{"formula": "Mo2Nb2Hf2C5", "sg": "Cm", "xc": "DFT-PBEsol", "cell volume per atom [Å³ per atom]": 12.0}
{"formula": "Ge2SiC", "sg": "P-6m2", "xc": "DFT (LDA)", "cell volume per atom [Å³ per atom]": 20.3}
{"formula": "Al2GaInO6", "sg": "R3", "case": "R3 configuration, 75% heteroatomic pairs", "xc": "SevenNet-l3i5 (machine-learned potential)", "relative energy taking the R3 atomic ordering with 25% unlike-species pairs as zero [meV atom⁻¹]": 16.12}
{"formula": "zinc-blende ZnTe", "case": "+0.8% strain applied along the [001] axis", "xc": "PET-OMAD-S (machine-learned potential)", "E_strain [meV atom⁻¹]": 0.268, "uniaxial stress (tension positive) [GPa]": 0.362}
{"formula": "NbTiSi4", "sg": "Amm2", "xc": "DFT-PBEsol", "electronic DOS in a window of about ±0.2 eV centered on the Fermi energy [states/eV per atom]": 0.412}
{"formula": "ordered InAs0.25Sb0.75", "sg": "P-43m", "case": "lattice fixed to that of Ga4AsSb3", "xc": "DFT-HSE06", "computed band gap [eV]": 0.86}
{"formula": "SrO", "sg": "P4/nmm", "xc": "DFT (LDA)", "computed band gap [eV]": 3.05, "lab value": "SrO (Fm-3m): band gap 5.8 eV"}
{"formula": "SrNbO3", "sg": "I4/mcm", "xc": "DFT-PBE", "remark": "doubtful: it includes the strain energy of another functional's geometry", "heat of formation [eV atom⁻¹]": -2.75}
{"formula": "NiLa2Si3", "sg": "P-6m2", "xc": "DFT-PBEsol", "ρ_calc [g cm⁻³]": 5.738, "mean distance to the closest neighbouring atom [Å]": 2.603, "lattice constant a [Å]": 4.053, "c [Å]": 8.557, "average distance from the La site to its 12 nearest neighbors [Å]": 3.171}
{"formula": "ordered InSe0.5S0.5", "sg": "P-6m2", "xc": "DFT-HSE06", "computed band gap [eV]": 1.27}
{"formula": "Cu5Ni3", "sg": "P2/m", "xc": "revPBE", "cell volume per atom [Å³ per atom]": 11.7}
{"formula": "Sc5GaN6", "sg": "P-6m2", "case": "-1.5% strain applied along the [0001] axis", "xc": "DFT-r2SCAN", "cell volume per atom [Å³ per atom]": 13.0}
{"formula": "ordered Ge0.5Si0.5O2", "sg": "P-42_1m", "case": "+0.5% strain applied along the [001] axis", "xc": "DFT-PBEsol", "cell volume per atom [Å³ per atom]": 8.6}
{"formula": "Sb2S3", "sg": "R-3m", "case": "biaxially strained by -2.4% in the (0001) plane", "xc": "DFT-HSE06", "computed direct gap Eg,dir [eV]": 0.612, "lab value": "unstrained Sb2S3 (Pnma): smallest direct gap 1.72 eV (single crystal, optical absorption)"}
{"formula": "TaHfSe4", "sg": "P-6m2", "xc": "r²SCAN+D3(BJ)", "cell volume per atom [Å³ per atom]": 23.3}
{"formula": "orthorhombic GeS", "sg": "Pnma", "case": "+1.2% biaxial strain in the (100) plane", "xc": "rev-vdW-DF2", "harmonic average of the effective mass of holes over crystal directions [m0]": 0.495, "E_strain [meV atom⁻¹]": 1.611, "average in-plane stress (tensile positive) [GPa]": 1.137, "lab value": "unstrained GeS (orthorhombic layered, Pnma): hole mass 2.44 m_e (along c, 77 K, ARPES)"}
{"formula": "GaLiSe2", "sg": "R3m", "xc": "r²SCAN+D3(BJ)", "remark": "doubtful: the gap is so narrow that the bands may be inverted", "electron band mass [m0]": 0.13}
{"formula": "ordered Ga0.5Al0.5As", "sg": "P3m1", "xc": "GW (G0W0 from PBE)", "computed band gap [eV]": 1.71}
{"formula": "NiLa2SiTe6", "sg": "P4/mmm", "xc": "PET-OMat-S (machine-learned potential)", "lowest ω_opt(Γ) (< 0 if imaginary) [cm-1]": -108.5}
{"formula": "tetragonal TiPbO3", "sg": "P4mm", "case": "+1.5% strain along the [110] axis, no transverse cell relaxation", "xc": "DFT-PBE", "remark": "without LO-TO splitting", "highest phonon wavenumber at q = 0 (without LO–TO splitting) [cm-1]": 755, "lab value": "unstrained TiPbO3 (tetragonal perovskite, P4mm): highest zone-centre phonon 626.8 cm⁻¹ (ceramic, 300 K, unpolarised Raman)"}
{"formula": "GeSc2Te4", "sg": "I-4m2", "xc": "rev-vdW-DF2", "heat of formation [eV atom⁻¹]": -0.93}
{"formula": "cubic perovskite SrCoO3", "sg": "Pm-3m", "case": "+1% biaxial strain in the (111) plane", "xc": "DFT-PBEsol", "computed band gap [eV]": 0.00}
{"formula": "ordered GaP0.375As0.625", "sg": "P2", "case": "-0.75% strain applied along the [100] axis", "xc": "CHGNet 0.3.0 (machine-learned potential)", "E_strain [meV atom⁻¹]": 0.146, "uniaxial stress (tension positive) [GPa]": -0.245}
{"formula": "rhombohedral RbGeI3", "sg": "R3m", "xc": "GW (G0W0 from LDA)", "computed direct gap Eg,dir [eV]": 1.519}
{"formula": "Ta2O5", "sg": "Cmmm", "case": "initial space group P2/m", "xc": "DFT (LDA)", "lowest ω_opt(Γ) (< 0 if imaginary) [cm-1]": 23.74, "average electronic part of the relative permittivity": 5.511, "lab value": "Ta2O5 (phase not stated): electronic permittivity 4.84 (refractive index squared)"}
{"formula": "corundum-type Ti2O3", "xc": "DFT-PBE", "ρ_calc [g cm⁻³]": 4.530, "mean distance to the closest neighbouring atom [Å]": 2.022, "lattice constant a [Å]": 5.103, "c [Å]": 14.02, "min. NN distance for Ti [Å]": 2.022, "lab value": "density 4.6 g/cm³ (trigonal), a = 5.149, c = 13.642 Å (corundum, 298 K)"}
{"formula": "NiMnNa2O3", "sg": "P2_12_12_1", "xc": "PBE+U", "maximum local spin moment [μ_B]": 4.500}
{"formula": "ZrTi5CrN7", "sg": "I4mm", "xc": "DFT-PBEsol", "lattice constant a [Å]": 3.017, "c [Å]": 29.62, "ρ_calc [g cm⁻³]": 5.920, "mean distance to the closest neighbouring atom [Å]": 2.054, "shortest Ti–neighbor distance in the first coordination shell [Å]": 1.962, "d_max from Ti to its first coordination shell [Å]": 2.313}
{"formula": "GaIn2ScO6", "sg": "R3", "case": "+2% (0001) biaxial strain, out-of-plane dimension fixed", "xc": "DFT-PBE", "harmonic average of the effective mass of holes over crystal directions [m0]": 1.875, "average in-plane stress (tensile positive) [GPa]": 7.737}
{"formula": "BiSbS3", "case": "nanosheet, lattice fixed to that of BiSbSe3", "xc": "DFT-HSE06", "remark": "doubtful", "electron affinity χ [eV]": 5.46}
{"formula": "Ga5P2Bi3", "sg": "Imm2", "case": "-4.5% biaxial strain in the (100) plane", "xc": "DFT (LDA)", "remark": "doubtful", "electronic DOS in a window of about ±0.2 eV centered on the Fermi energy [states/eV per atom]": 0.098}
{"formula": "GeCl2", "case": "nanosheet", "xc": "PET-OMAD-S (machine-learned potential)", "remark": "without LO-TO splitting", "highest phonon wavenumber at q = 0 (without LO–TO splitting) [cm-1]": 256}